pyrite-type CdS2 was studied in PET-MAD-S 1.6 (machine-learned potential), where its isotropic aggregate VP equals 4.624 km/s, its transverse sound velocity vt of the polycrystalline aggregate equals 2.427 km/s and its Debye characteristic temperature from elastic data equals 291.7 K. Within PBE, orthorhombic lithium carbide (LiC) (Immm, orthorhombic) (-2% (001) biaxial strain) is found to have a frequency of the lowest Γ-point optical mode (negative values denote imaginary frequencies) of 277.1 cm-1. Within PBEsol, monoclinic CNNbTa (Cm, monoclinic) (ε_[010] = -1.2%, uniaxial) is found to have an average DOS within approximately ±0.4 eV of the Fermi level of 0.381 states/eV per atom, a strain-induced change in total energy of 2.516 meV per atom and a uniaxial stress (tension positive) of -6.180 GPa. tetragonal Al2B3Sb5 (I-4m2, tetragonal) (-1% (001) biaxial strain) was studied in PBE, where its out-of-plane strain ε⊥ for the (001) orientation equals 0.687 %. Within PBEsol, ferroelectric LiNbO3 (-1.5% (11-20) biaxial strain) is found to have a computed electronic band gap of 3.4 eV. Experimentally, unstrained LiNbO3 (trigonal, R3c) has a band gap of 4.2 eV (single crystal). Within PBEsol, monoclinic ordered PbS0.375Se0.625 (P2/m, monoclinic) is found to have an average volume per atom of 27 Å³/atom. Within PBE, orthorhombic tantalum iridium oxide (TaIr3O8) (Cmmm, orthorhombic) (ε_[001] = -0.75%, uniaxial) is found to have an average volume per atom of 11 Å³/atom. Within optB88-vdW, cubic intermetallic Ag3Sn (Pm-3m, cubic) (remark: doubtful: it includes the strain energy of another functional's geometry) is found to have a ΔHf of 0.0 eV/atom. Measurements on Ag3Sn (Pmmn) find a formation enthalpy of -18.76 kJ/mol (298.15 K, solid-state EMF at 327-427 K). Within LDA (VWN), hexagonal zinc selenide (ZnSe2) (P63/mmc, hexagonal) (remark: doubtful: it includes the strain energy of another functional's geometry) is found to have an E − E_pyrite of 278.5 meV per atom. Within r²SCAN, tetragonal strontium titanium zirconium oxide (Sr2TiZrO6) (P4/mmm, tetragonal) is found to have a crystal density of 5.190 g/cm3, a mean NN distance of 2.151 Å, an a-axis length of 5.688 Å, a c of 4.058 Å and an average Zr-site bond length (6 nearest neighbors) of 2.060 Å. Within r2SCAN+rVV10, rhombohedral sodium bismuth hafnium oxide (NaBiHf2O6) (R3, rhombohedral) (fixed NaBiTi2O6 cell) is found to have an orientationally averaged effective hole mass (harmonic average) of 2.130 m_0. orthorhombic lead hafnium titanium oxide (Pb2HfTiO6) (Pmm2, orthorhombic) (uniaxial [010] strain of +2%, laterally clamped) was studied in PBEsol, where its mean NN distance equals 2.049 Å, its minimum distance from Ti to its nearest neighbors equals 1.768 Å and its longest Ti–neighbour distance in the first coordination sphere equals 2.035 Å.